DFT results

Crystal	Symmetry	Case	Method	Remark	Result	experiment
AuSn	P6₃/mmc, hexagonal	on the lattice of PtSn	PBE	-	mean distance to the nearest neighbour 2.769 Å; mean distance from the Au site to its 8 nearest neighbours 2.775 Å	-
WMoS₃Se	P3m1, trigonal	-	r2SCAN+D3(BJ)-ATM	-	volume 18.8 Å³ per atom	-
PtAgCuAl	Pmmm	-0.5% uniaxial strain along [010]	EAM (force field)	doubtful: it relaxed to a cell whose proportions differ from the given one's by over 8%	volume 14.6 Å³ per atom	-
27R-silicon carbide	-	-	r²SCAN	-	computed band gap 2.39 eV	SiC (P63mc): band gap = 3.33 eV (optical)
Pb₂ZrSnO₆	P4/mmm, tetragonal	at 8 GPa	HSE06@PBE	-	computed band gap 3.59 eV	-
Mg3PAs	Pmm2	-1.5% biaxial strain in the (010) plane	HSEsol	-	computed band gap 1.70 eV	-
GaAlNSb	P-6m2, hexagonal	-	WC	-	computed band gap 0.00 eV	-
HfTaNb₂Si₄	Pmmm, orthorhombic	-	PBE	-	volume 16.3 Å³ per atom	-
PdNiSi₂	Pmn2₁, orthorhombic	-0.5% biaxial strain in the (100) plane	PBE	-	lattice constant a 3.436 Å; lattice constant b 5.413 Å; lattice constant c 5.896 Å; density 6.702 g/cm³; mean distance to the nearest neighbour 2.357 Å; shortest distance from Si to its first shell of neighbours 2.354 Å	-
K4CdP2	R-3m	-	HSEsol	-	computed band gap 1.47 eV	-
Fe₆CoMnNi₂	P4mm, tetragonal	-	MACE-MPA-0 (machine-learned potential)	-	shear modulus (Hill average) 58.98 GPa; Young's modulus (Hill average) 156.8 GPa; elastic constant C11 288.6 GPa; elastic constant C12 40.74 GPa; elastic constant C13 124.5 GPa; elastic constant C33 221.9 GPa	-
delafossite YCuO₂	R-3m, rhombohedral	-	PBEsol	-	lattice constant a 3.512 Å; lattice constant c 16.93 Å; density 5.081 g/cm³; mean distance to the nearest neighbour 1.922 Å; shortest distance from Cu to its first shell of neighbours 1.806 Å; longest distance from Cu to its first shell of neighbours 1.806 Å	a = 3.533, c = 17.136 Å (delafossite)
RuFe3Si4	R3	+0.5% biaxial strain in the (0001) plane	PBEsol	-	strain normal to the (0001) plane -0.305 %	-
Mg₂SSe	R-3m, rhombohedral	+2.4% biaxial strain in the (11-20) plane, other dimensions held	PBEsol+D3(BJ)	doubtful	electron effective mass 0.31 electron masses	-
SnGe5Si2	Cm	-	PBEsol	doubtful: it includes the strain energy of another functional's geometry	formation energy 0.04 eV per atom	-
Bi₂Te₃ (bismuth telluride)	-	2D form, +2% uniaxial strain along a shortest lattice vector	PBEsol	-	electron affinity 4.58 eV	-
pyrochlore lanthanum dititanate	Fd-3m, cubic	-	PBEsol	-	density 5.788 g/cm³; mean distance to the nearest neighbour 2.055 Å; lattice constant a 10.37 Å; mean distance from the Ti site to its 6 nearest neighbours 1.983 Å	La2Ti2O7 (monoclinic layered perovskite, P21): density = 5.78 g/cm³ (theoretical density from unit cell)
BaSrZr₂O₆	Amm2, orthorhombic	-	PBEsol	-	lattice constant a 8.309 Å; lattice constant b 5.877 Å; lattice constant c 5.894 Å; density 5.808 g/cm³; mean distance to the nearest neighbour 2.208 Å; shortest distance from Zr to its first shell of neighbours 2.057 Å	-
Mo₃SnTe₈	Pmm2, orthorhombic	-	LDA	-	volume 26.4 Å³ per atom	-
β-silver bismuth selenide	-	+2.4% biaxial strain in the (11-20) plane	SevenNet-0 (machine-learned potential)	-	energy relative to the unstrained cell 5.876 meV/atom; mean in-plane stress, positive in tension 1.507 GPa	-
NaMnMo₂O₈	C2/c, monoclinic	-	PBE+U	-	largest spin moment on one atom 3.880 μB	-
Ga₅As₄Sb	R3m, rhombohedral	-3% biaxial strain in the (10-10) plane	PBE	-	computed band gap 0.00 eV	-
IrPt2NiSi4	Pm	+0.75% biaxial strain in the (100) plane	PBE	-	volume 14.5 Å³ per atom	-
GeTiO₃	Pm-3m, cubic	-	revPBE	doubtful: it includes the strain energy of another functional's geometry	formation energy -1.80 eV per atom	-
AgGaOS	Pmm2, orthorhombic	-3.6% biaxial strain in the (010) plane	PW91	-	density of states within about 0.2 eV of the Fermi level 0.142 states/eV per atom; energy relative to the unstrained cell 21.68 meV/atom; mean in-plane stress, positive in tension -5.347 GPa	-
ScBP₂	P-3m1, trigonal	at 5 GPa	r2SCAN+rVV10	-	computed band gap 0.00 eV	-
TiN (titanium nitride)	Fm-3m, cubic	on the lattice of HfN	PBEsol	-	elastic constant C44 135.1 GPa; Poisson's ratio (Hill average) 0.146; longitudinal speed of sound in a polycrystal 7.513 km/s; transverse speed of sound in a polycrystal 4.837 km/s; elastic Debye temperature 704.2 K	unstrained TiN (B1, Fm-3m): Debye temperature = 636 K (calorimetric, computed per mole of metal atoms only, low-temperature specific heat); unstrained TiN (Fm-3m): Poisson's ratio = 0.25, longitudinal speed of sound = 9.4 km/s (Brillouin scattering), transverse speed of sound = 5.72 km/s (Brillouin scattering); unstrained TiN (cubic, Fm-3m): C44 = 163 GPa
In₂GaPAs₂	P3m1, trigonal	-	PBE	-	shear modulus (Hill average) 29.79 GPa; Young's modulus (Hill average) 75.61 GPa; elastic constant C11 97.42 GPa; elastic constant C12 34.56 GPa; elastic constant C13 28.99 GPa; elastic constant C33 112.0 GPa	-
δ-GaSe	P63mc	+2.4% biaxial strain in the (0001) plane	PBE+D3(BJ)	-	computed band gap 0.30 eV	GaSe (P63mc): band gap = 2.3 eV (film, 3 layers, 77 K, scanning tunnelling spectroscopy)
L12 NbCo3	Pm-3m	-3% biaxial strain in the (001) plane	PET-OMAD-S (machine-learned potential)	-	lowest optical phonon at the zone centre (negative if imaginary) 183.4 cm⁻¹	-
HfSiC₂	Cm, monoclinic	-	PET-MAD-S 1.6 (machine-learned potential)	-	lowest optical phonon at the zone centre (negative if imaginary) 77.23 cm⁻¹	-
TiNF	F-43m	-	GW (G₀W₀@LDA)	-	computed band gap 2.66 eV	-